{"formula": "FeS", "case": "sheet, +0.75% uniaxial strain in its plane, at right angles to a shortest lattice vector", "xc": "LDA", "computed band gap [eV]": 0.00}
{"formula": "ordered W0.5Mo0.5S2", "sg": "P-6m2, no. 187", "xc": "r2SCAN+D3(BJ)", "computed band gap [eV]": 0.98, "expt.": "W0.5Mo0.5S2 (alloy, P63/mmc): band gap = 1.4 eV (photoluminescence at ambient conditions)"}
{"formula": "luzonite Ga0.75Al0.25As", "sg": "P-43m, no. 215", "xc": "HSE06", "computed band gap [eV]": 1.69, "expt.": "Ga0.75Al0.25As (alloy, F-43m): band gap = 1.81 eV (film, 300 K, direct, reflectivity)"}
{"formula": "ordered Sn0.25Ge0.75Se", "sg": "Pm, no. 6", "case": "+1.5% (001) biaxial strain, out-of-plane dimension fixed", "xc": "LDA", "computed band gap [eV]": 0.69}